Zn3BeSe4 (I-42m), temperature: 300 by r2SCAN -> r2SCAN BTE lattice thermal conductivity along c at room temperature 14.63 W/m·K, increase in κL from natural abundance to isotopically pure at room temperature in r2SCAN 6.8 %
YAu8Sc7S16 (Pm) by r2SCANh -> computed VBM–CBM gap 2.4 eV
(11-20) HgIn2Te4 surface (R3) by r2SCAN -> surface energy per unit area 0.3 J/m²
Sm6MoO12 (R-3), (0001) surface by r2SCAN (remark: 4f levels left out) -> ionisation energy 5.8 eV
LaCuZnP2 (P3m1), temperature: 900, bands: hse06, carriers: electrons, doping: 19 by phonons at Γ and the response to a field (r2SCAN) -> low-frequency dielectric constant used as input to AMSET 25.9, effective polar-mode energy Epo 32 meV
Sr3Hg3Sb4 (P2/m) by Boltzmann equation in r2SCAN -> fraction of the phonon thermal conductivity carried by interband tunneling at room temperature (r2SCAN BTE) 29.13 %, mean phonon Γ/ω at room temperature (r2SCAN BTE) 5.29 %
TiWSi4 (P4/mmm) by r2SCAN -> V/N 14 A^3/atom
(102) BeH2 surface (P41212) by r2SCAN -> surface energy per unit area 0.6 J/m²
ThZr6Ni7In3PbBi3 (R3), temperature: 300 by Boltzmann equation in PET-MAD, on a structure that the potential relaxed and DFT didn't -> fractional four-phonon scattering rate Γ4/Γ_tot of heat-carrying phonons at room temperature from the Boltzmann transport equation (BTE) using an ML interatomic potential 2.9 %, Λ at κ_cum/κL = 0.5 (MLP-based phonon BTE, 300 K) 76.1 nm, lattice thermal conductivity κa at room temperature (Boltzmann transport, ML potential) 4.52 W/m·K, MLIP-based phonon thermal conductivity in the b direction at room temperature from Boltzmann transport theory 4.52 W/m·K, κph ∥ c (300 K, BTE, ML potential) 4.76 W/m·K
Mo2Mn3Ge3 (P63/mcm) by r2SCAN -> computed VBM–CBM gap 0.0 eV
AlO(OH) (R3m) by PBEsol -> incompressibility 135 GPa [observed: AlO(OH) (Pmn21): bulk modulus 152 GPa (powder, static compression)]
ZnGaAl2 (R3m) by r2SCAN+rVV10 -> net magnetization 0.0 μB/atom
BeAl2O4 (Fd-3m), (100) surface by r2SCAN (remark: may be polar) -> surface energy per unit area 2.7 J/m²
Mg3WN4 (Pmn21) by r2SCAN -> dh 3.5 pC/N, lowest principal piezoelectric d coefficient (E ∥ polar axis) -5.7 pC/N, maximum shear piezoelectric coefficient 15.9 pC/N, maximum thickness-shear mode (TSM) coupling k² 13.0 %, clamped-film sensing figure of merit 12.7 GV/m
Ag2CdSnSe4 (P2/m) by HSE06 -> computed VBM–CBM gap 0.0 eV
CoAlSi (F-43m) by r2SCAN -> V/N 14 A^3/atom
Mo19S32 (R3m) by HSE06 -> computed minimum direct band gap 0.14 eV
CaYCu2O4 (I4/mmm) by r2SCAN -> 633 nm reflectivity contrast between light polarizations 14 points, avg. imaginary dielectric constant from band-to-band transitions (800–2500 nm) 0.0, mean absorption cross section per unit volume of a small sphere in water at wavelengths from 700 to 1350 nm 28.6 μm² per μm³, mean absorption cross section per unit volume of a small sphere in water at wavelengths from 400 to 700 nm 10.2 μm² per μm³
Li16BeCl18 (C222), temperature: 300 by r2SCAN -> isotropic average of the lattice thermal conductivity tensor at room temperature without isotopic disorder (phonon Boltzmann equation, r2SCAN meta-GGA) 5.07 W/m·K, four-phonon scattering fraction for heat-carrying modes at room temperature from the Boltzmann transport equation with r2SCAN 21.0 %, thermal-conductivity-weighted median phonon mean free path at room temperature from r2SCAN BTE calculations 24.1 nm
AlB2-type ZrB2 by r2SCAN, from the Fermi surface -> average plasma frequency 4.56 eV
AgScOSe (P4/nmm), temperature: 600, bands: hse06, doping: 21 by Boltzmann transport at a constant relaxation time (r2SCAN's bands fitted to HSE06's, with spin-orbit coupling) -> thermopower at 600 K for hole doping of 10²¹ cm⁻³ within the constant scattering time approximation 149 μV K⁻¹, m*_cond (p = 10²¹ cm⁻³, T = 600 K) 0.76 m0, Nv*K* at 600 K for a hole density of 10²¹ cm⁻³ 8.0, maximum p-type power factor at 600 K (τ = 10 fs) 83.7 μW/(cm K²), maximum p-type power factor along the best axis at 600 K (τ = 10 fs) 125.0 μW/(cm K²), peak σS² along the most favourable axis relative to σS² along the least favourable axis at equal p-type doping (600 K) 33.6
PbSnGeTe3 (Cm), temperature: 600, bands: hse06, carriers: holes, doping: 19 by strained cells' stresses (r2SCAN) -> longitudinal elastic modulus (AMSET input) 50 GPa
perovskite CaHfO3 by an independent-particle absorption spectrum (r2SCAN, shifted to HSE06's gap) -> computed offset of the absorption edge above Eg 0.13 eV, birefringence at 589 nm 0.016, refractive index n (λ = 589 nm) 1.99
HfSnS3 (Pnma), carriers: electrons by HSE06 -> smallest HSE06 direct gap between the first and second conduction bands near the band edge (up to 5 eV) 0.00 eV, limited conduction-band DOS effective mass from HSE06 1.20 m0